crystal	symmetry	case	method	remark	result	measured
TiTa2CN2	P-3m1	-	DFT (PBE)	-	density of states within about 0.2 eV of the Fermi level 0.402 states/eV per atom	-
LiMg	P-6m2	+1.5% biaxial strain in the (10-10) plane	r2SCAN meta-GGA	-	density of states within about 0.2 eV of the Fermi level 0.429 states/eV per atom; mean Fermi velocity 8.792 10⁵ m/s; energy relative to the unstrained cell 0.388 meV/atom; mean in-plane stress, positive in tension 0.333 GPa	-
Zn4ZrP2As2	P4/mmm	-	rev-vdW-DF2	-	density of states within about 0.2 eV of the Fermi level 0.180 states/eV per atom	-
PtPdAsI	-	free-standing 2D crystal, biaxial in-plane strain ε = +1%	DFT (PBEsol)	-	density of states within about 0.2 eV of the Fermi level 0.388 states/eV per atom; energy relative to the unstrained cell 2.331 meV/atom; mean in-plane stress, positive in tension 1.186 N/m	-
orthorhombic CoTe2	-	-	rev-vdW-DF2	-	density of states within about 0.2 eV of the Fermi level 0.878 states/eV per atom	-
TaTiS4	P-6m2, hexagonal	-	rSCAN	-	density of states within about 0.2 eV of the Fermi level 0.430 states/eV per atom	-
NiLiP	P4/nmm, tetragonal	-	rSCAN	-	density of states within about 0.2 eV of the Fermi level 0.669 states/eV per atom	-
CsCl-type SiRu	-	lattice fixed to that of AlRu	revTPSS	doubtful	density of states within about 0.2 eV of the Fermi level 0.126 states/eV per atom	-
CuAg2Co	Ama2, orthorhombic	under uniaxial strain of +1% in the [010] direction	DFT (PBE)	-	density of states within about 0.2 eV of the Fermi level 0.737 states/eV per atom; spin polarisation near the Fermi level -57.20 %; largest spin moment on one atom 1.600 μB	-
MoNbS2Se2	P3m1, trigonal	-	r2SCAN+rVV10	-	density of states within about 0.2 eV of the Fermi level 0.447 states/eV per atom	-
VTi2CN2	P-3m1, trigonal	-	PW91	doubtful	density of states within about 0.2 eV of the Fermi level 0.475 states/eV per atom	-
Sr2Hg4CdAl	R-3m	-	DFT (PBE)	-	density of states within about 0.2 eV of the Fermi level 0.438 states/eV per atom; shear modulus (Hill average) 4.41 GPa; Young's modulus (Hill average) 12.68 GPa; elastic constant C11 39.41 GPa; elastic constant C12 30.84 GPa; elastic constant C13 30.70 GPa	-
L10 NiFe	P4/mmm	-	DFT (PBE)	-	density of states within about 0.2 eV of the Fermi level 0.637 states/eV per atom; mean Fermi velocity 4.648 10⁵ m/s; spin polarisation near the Fermi level -49.19 %; largest spin moment on one atom 2.816 μB	NiFe (alloy, Fm-3m): ordered moment = 2.6 μB (for Fe, neutron diffuse scattering)
TiHfSi2	Pmmm	-	WC	-	density of states within about 0.2 eV of the Fermi level 0.479 states/eV per atom; mean Fermi velocity 4.809 10⁵ m/s	-
PbInAsI2	P-6m2, hexagonal	-	rVV10	-	density of states within about 0.2 eV of the Fermi level 0.122 states/eV per atom	-
Zr3S4	Cmmm, orthorhombic	-	DFT-LDA	-	density of states within about 0.2 eV of the Fermi level 0.463 states/eV per atom	-
NbSSe	-	free-standing 2D crystal, +4.5% in-plane uniaxial strain perpendicular to the shortest lattice vector	r2SCAN meta-GGA	-	density of states within about 0.2 eV of the Fermi level 0.911 states/eV per atom	-
VWN2	P4/mmm	on the lattice of TiWN2	DFT (PBE)	-	density of states within about 0.2 eV of the Fermi level 0.755 states/eV per atom; mean Fermi velocity 4.107 10⁵ m/s; spin polarisation near the Fermi level 18.47 %; largest spin moment on one atom 1.145 μB	-
AlBaSi	P-6m2, hexagonal	biaxial ε_∥ = -1%, (0001) plane	AM05	-	density of states within about 0.2 eV of the Fermi level 0.575 states/eV per atom; mean Fermi velocity 4.217 10⁵ m/s; energy relative to the unstrained cell 2.497 meV/atom; mean in-plane stress, positive in tension -1.489 GPa	-
LiPtSb3	I4mm, tetragonal	lattice fixed to that of PtZnSb3	DFT-LDA	-	density of states within about 0.2 eV of the Fermi level 0.528 states/eV per atom	-
rock-salt TiN	Fm-3m	+2% biaxial strain in the (001) plane	DFT (PBEsol)	-	density of states within about 0.2 eV of the Fermi level 0.422 states/eV per atom; mean Fermi velocity 7.048 10⁵ m/s; energy relative to the unstrained cell 14.86 meV/atom; mean in-plane stress, positive in tension 12.29 GPa	-
VMnO4	Cmmm, orthorhombic	-	DFT (PBE)	-	density of states within about 0.2 eV of the Fermi level 0.432 states/eV per atom; spin polarisation near the Fermi level -7.03 %; largest spin moment on one atom 2.651 μB	-
SnTaTiS6	P3m1, trigonal	at a pressure of 4 GPa	DFT-LDA	-	density of states within about 0.2 eV of the Fermi level 0.270 states/eV per atom	-
Sn2Ni3Sb2	C2/m, monoclinic	biaxial ε_∥ = +2%, (100) plane	revTPSS	-	density of states within about 0.2 eV of the Fermi level 0.432 states/eV per atom	-
Mo2WNb	Pm, monoclinic	-	DFT (PBEsol)	-	density of states within about 0.2 eV of the Fermi level 0.434 states/eV per atom	-
RhLaGe3	I4mm, tetragonal	biaxial ε_∥ = +1%, (001) plane	DFT (PBE)	-	density of states within about 0.2 eV of the Fermi level 0.362 states/eV per atom; energy relative to the unstrained cell 1.911 meV/atom; mean in-plane stress, positive in tension 1.531 GPa	-
AgAu2Co	Pmm2, orthorhombic	-	DFT (PBE)	-	density of states within about 0.2 eV of the Fermi level 0.976 states/eV per atom; mean Fermi velocity 2.923 10⁵ m/s; spin polarisation near the Fermi level -68.00 %; largest spin moment on one atom 1.833 μB	-
InP3	R-3m	at 2 GPa	AM05	-	density of states within about 0.2 eV of the Fermi level 0.135 states/eV per atom	-
NbC	P6_3/mmc, hexagonal	-	DFT (PBEsol)	-	density of states within about 0.2 eV of the Fermi level 0.476 states/eV per atom; mean Fermi velocity 4.457 10⁵ m/s; shear modulus (Hill average) 152.9 GPa; Young's modulus (Hill average) 390.3 GPa; elastic constant C11 487.7 GPa; elastic constant C12 147.6 GPa	NbC (Fm-3m): shear modulus = 182 GPa, Young's modulus = 580 GPa
Fe2Co3Pd3	P-4m2	-	DFT (PBEsol)	-	density of states within about 0.2 eV of the Fermi level 0.734 states/eV per atom; spin polarisation near the Fermi level -61.80 %; largest spin moment on one atom 2.969 μB	-
Al3Ir	R-3m, rhombohedral	under uniaxial strain of -2.4% in the [1-100] direction	DFT-LDA	-	density of states within about 0.2 eV of the Fermi level 0.383 states/eV per atom	-
ZnAgLa	P-6m2, hexagonal	ε = +2% along [11-20], all other strain components zero	DFT (PBE)	-	density of states within about 0.2 eV of the Fermi level 0.770 states/eV per atom; energy relative to the unstrained cell 2.480 meV/atom; uniaxial stress, positive in tension 1.926 GPa	-